1. SrSnO3 (space group Imma): r²SCAN+rVV10 calculated largest energy gap near the Fermi level 2.542 eV, calculated energy gap between occupied and unoccupied states 2.542 eV; vs measured: SrSnO3 (Pnma): band gap 4.0 eV (approximate value)
2. CuInTe2 (space group I-42d), S substituting for Te, 1 in 16: HSE06 hybrid DFT calculated largest energy gap near the Fermi level 0.995 eV, calculated energy gap between occupied and unoccupied states 0.995 eV; vs measured: undoped CuInTe2 (I-42d): band gap 1.0 eV